Simulation summary

ordered W₀.₅Mo₀.₅Se₂ (space group Pm, no. 6) was studied in r2SCAN+rVV10, where its interlayer slip barrier per unit area equals 1.73 meV Å⁻² and its energy barrier for interlayer sliding at the more resistant gap if two exist equals 1.73 meV Å⁻².
NaTa₁₁B₄Bi₂ (space group Pmmn, no. 59) was studied in r²SCAN, where its magnetic moment per atom equals 0.00 μB/atom.
BiVO₂F₆ (space group Amm2, no. 38) was studied in HSE, where its calculated band-gap energy equals 3.39 eV.
Within r2SCAN+rVV10, CaNiBN (space group P4/nmm, no. 129) is found to have a shear modulus μ of 83 GPa and an E of 208 GPa.
Cs2RbPb4CuF12 (space group C2/m) was studied in PBE0, where its E_f equals -2.39 eV atom⁻¹.
SrCa2AlO4F (space group I4/mcm) was studied in r²SCAN, where its shear modulus μ equals 76 GPa and its E equals 187 GPa.
Within r2SCANh, In₁₆Ga₁₅Si₂P₃₁ (space group Pm, no. 6) is found to have a volume per atom of 22.8 A^3/atom.
Within r²SCAN, Pt₂Sn₃ (space group P6₃/mmc, no. 194) is found to have a K0 of 119 GPa.
Within r²SCAN, spinel dimagnesium silicate is found to have a volume per atom of 9.3 A^3/atom. In experiments on it, the volume is 9.36 Å³/atom (diffraction).
Sr₁₅LaTa₇TcO₂₄N₈ (space group P1, no. 1) was studied in r2SCANh (remark: the magnetic order is undecided), where its largest atom-resolved magnetic moment equals 1.60 μB and its net magnetization equals 0.04 T.
Within r²SCAN, TiV2N3 (space group Immm) is found to have a crystallographic density Dx of 5.78 g/cm³, an energy relative to competing phases of 52 meV per atom, a cohesive energy per atom of 6.23 eV atom⁻¹ and a total DOS at the Fermi energy of 0.33 per eV per atom.
Si3As2O9 (space group I-43m) was studied in DD-r2SCANH with spin-orbit coupling, where its offset of the lowest direct gap above the band gap computed with DD-r²SCANH equals 0.00 eV.
YNi₃Cu₂ (space group P6/mmm, no. 191) was studied in r²SCAN, where its E_f equals -0.25 eV atom⁻¹.
Within r2SCAN+rVV10, RbAgZrTeSe₂ (space group Cmcm, no. 63) is found to have an E_f of -1.11 eV atom⁻¹.
Zr₇Se₂S₁₂ (space group P-3, no. 147) was studied in r2SCAN+rVV10, where its E_f equals -1.73 eV atom⁻¹.
Cu₃Sn₄I(0001) (space group R-3m, no. 166) was studied in r2SCAN+rVV10, where its E_vac − EF equals 5.15 eV.